Calculations on tetragonal Sc4HfNbCo6 (I4/mmm, tetragonal) with r2SCAN meta-GGA yield a mean atomic volume of 15 Å^3/atom.

Calculations on hexagonal cadmium selenide (-1.5% strain applied along the [11-20] axis) with DFT (PBEsol) yield a mean atomic volume of 28 Å^3/atom. In the lab, unstrained CdSe (P63mc) shows a volume of 28.05 Å³/atom (diffraction).

With r2SCAN meta-GGA, we obtain for tetragonal BaCaSi4 (I-4m2, tetragonal) a N(E) within ~0.2 eV of E_F of 0.294 states/eV per atom, an orientationally averaged unscreened plasma frequency of 3.439 eV, an in-plane Drude plasma frequency of 3.772 eV, a ħω_p,c of 2.649 eV, a product of resistivity and electron mean free path, averaged over directions of 25.89 10⁻¹⁶ Ω m² and a basal-plane ρλ of 22.04 10⁻¹⁶ Ω m².

Calculations on orthorhombic carbon disulphide (Cmce, orthorhombic) (external pressure of 1.5 GPa) with DFT-LDA (remark: without LO-TO splitting) yield a highest-frequency Γ mode without LO–TO splitting of 1548 cm^-1. When CS2 (Cmce) at ambient pressure is measured, the highest zone-centre phonon is 1530 cm⁻¹ (ATR infrared).

Calculations on tetragonal ruthenium oxide (P4_2/mnm, tetragonal) (sheared by +1.8% between the [110] and [001] axes) with MACE-MPA-0 (machine-learned potential) yield an E_strained − E_unstrained of 0.913 meV atom⁻¹ and a τ of 1.487 GPa.

Calculations on tialite (aluminium titanate) with DFT (PBEsol) yield an average high-frequency dielectric constant of 4.162 and a polarization-averaged long-wavelength refractive index of 2.040. Experimentally, it has a refractive index of 2.025 (at 589 nm, least principal value).

With PET-OMat-S+D3(BJ) (machine-learned potential), we obtain for triclinic Hf2Cl4I3Br (P1, triclinic) an arithmetic mean of the Voigt and Reuss shear moduli of 6.23 GPa, a VRH-averaged elastic modulus E of 15.59 GPa, a frequency of the highest optical mode at Γ in the computed cell of 290.6 cm^-1, an E_mix (ref. HfCl2Br2 and HfCl2I2, both P2/c) of 1.460 meV atom⁻¹ and a ν (Hill average) of 0.252.

Calculations on cubic MgHfRuAu (F-43m, cubic) with rSCAN yield a N(E) within ~0.2 eV of E_F of 0.530 states/eV per atom and an average v_F of 5.674 10⁵ m/s.

With SOGGA11, we obtain for MgPtPd2 (P4/mmm) (remark: doubtful) an average v_F of 3.463 10⁵ m/s.

Calculations on MoNiAl2 (Fm-3m) (+3% biaxial strain in the (001) plane) with DFT (PBEsol) yield a N(E) within ~0.2 eV of E_F of 0.910 states/eV per atom, an average v_F of 3.442 10⁵ m/s, an orientationally averaged unscreened plasma frequency of 5.258 eV, an in-plane Drude plasma frequency of 5.427 eV, a ħω_p,c of 4.901 eV and a product of resistivity and electron mean free path, averaged over directions of 7.288 10⁻¹⁶ Ω m².

Calculations on orthorhombic Ba2Au2Sn (Immm, orthorhombic) ((100) biaxial strain, ε = +1.5%) with mBEEF yield a N(E) within ~0.2 eV of E_F of 0.294 states/eV per atom.

Calculations on rhombohedral BaAgCuZn (R3m, rhombohedral) with DFT (PBEsol) yield a K_0 of 47 GPa.

With r2SCAN meta-GGA, we obtain for FeScF6 (R-3) an E_f of -3.4 eV per atom.

Calculations on zinc blende aluminum nitride ((001) biaxial strain, ε = -3%) with WC yield a mean atomic volume of 10 Å^3/atom. When unstrained AlN (P63mc) is measured, the volume is 10.43 Å³/atom (diffraction).

Calculations on orthorhombic NiSbTe (Pmn2_1, orthorhombic) with DFT (PBEsol) yield a minimum optical phonon frequency ω_min at the Γ point (imaginary modes negative) of 81.27 cm^-1, an electron-phonon coupling constant λ of 0.320 and a mean free path of electrons at 300 K of 8.413 nm.

Calculations on tetragonal MgAg2SbS4 (I-42m, tetragonal) (using the MgCu2SbS4 cell parameters) with DFT (PBEsol) yield a N(E) within ~0.2 eV of E_F of 0.330 states/eV per atom.

Calculations on orthorhombic Sr2HfO4 (Pbam, orthorhombic) ((001) biaxial strain, ε = +1.5%) with HSE06 hybrid DFT yield a mean atomic volume of 15 Å^3/atom.

Calculations on rhombohedral LiGeAs (R-3m, rhombohedral) with rVV10 yield an arithmetic mean of the Voigt and Reuss shear moduli of 26.43 GPa, a VRH-averaged elastic modulus E of 64.66 GPa, a c11 of 86.04 GPa, a c12 of 30.80 GPa, a c13 of 18.85 GPa and a c33 of 53.95 GPa.

With HSE06 hybrid DFT, we obtain for tetragonal HfIr2In (P4/mmm, tetragonal) (remark: doubtful: it includes the strain energy of another functional's geometry) an E_f of -0.7 eV per atom.

With r²SCAN+SOC, we obtain for SrTiSb (I4/mmm) (-0.5% biaxial strain in the (110) plane) a mean atomic volume of 27 Å^3/atom.

Calculations on antiperovskite Mg3NBi with DFT (PBEsol) (remark: without LO-TO splitting) yield a highest-frequency Γ mode without LO–TO splitting of 411 cm^-1.

With DFT (PBEsol), we obtain for tetragonal KAu2P2 (I4/mmm, tetragonal) (using the KRh2P2 cell parameters) a N(E) within ~0.2 eV of E_F of 0.562 states/eV per atom, an orientationally averaged unscreened plasma frequency of 4.284 eV, an in-plane Drude plasma frequency of 4.566 eV, a ħω_p,c of 3.655 eV, a product of resistivity and electron mean free path, averaged over directions of 13.96 10⁻¹⁶ Ω m² and a basal-plane ρλ of 11.76 10⁻¹⁶ Ω m².

With DFT (PBEsol), we obtain for orthorhombic Ba2MgCd3Ge4 (C222, orthorhombic) ((001) biaxial strain, ε = -1%) a minimum optical phonon frequency ω_min at the Γ point (imaginary modes negative) of 32.68 cm^-1.

With DFT (PBEsol), we obtain for hexagonal SrAg3AlGa (P6_3/mmc, hexagonal) a K_0 of 74 GPa.

Calculations on orthorhombic Zr2Ni2Sn (Cmmm, orthorhombic) with r2SCAN meta-GGA yield a mean atomic volume of 18 Å^3/atom. Measurements on Zr2Ni2Sn (P4/mbm) find a volume of 17.05 Å³/atom (diffraction).

Calculations on rhombohedral Fe5CoTe6 (R-3, rhombohedral) with HSE06 hybrid DFT yield a mean atomic volume of 21 Å^3/atom.

Calculations on post-perovskite calcium tin oxide (-1% strain applied along the [100] axis) with r2SCAN meta-GGA yield a lattice parameter along the a axis of 3.093 angstrom, a b-axis length of 10.38 angstrom, a c-axis length of 7.540 angstrom, a density of 5.677 g/cm³, an avg. NN distance r_NN of 2.121 angstrom and a smallest first-neighbour distance of tin of 2.051 angstrom. Experiment gives unstrained CaSnO3 (perovskite type, Pnma) a density of 5.572 g/cm³ (X-ray cell volume).

Calculations on tetragonal LaRu2Cu2C (P4/mmm, tetragonal) with DFT-LDA yield a N(E) within ~0.2 eV of E_F of 0.835 states/eV per atom.

Calculations on SrLaCu2As2 (P-3m1) with HSE06 hybrid DFT yield a theoretical band-gap energy of 0.0 eV.

With HSEsol+SOC, we obtain for rhombohedral BaAu2In (R-3m, rhombohedral) a N(E) within ~0.2 eV of E_F of 0.432 states/eV per atom and an average v_F of 7.245 10⁵ m/s.

With DFT (PBEsol), we obtain for Fe3NiCo2 (Cmmm) a mean atomic volume of 11 Å^3/atom.

With DFT (PBEsol), we obtain for In3SiCN3 (Pm) (remark: doubtful) an average high-frequency dielectric constant of 7.951 and a polarization-averaged long-wavelength refractive index of 2.820.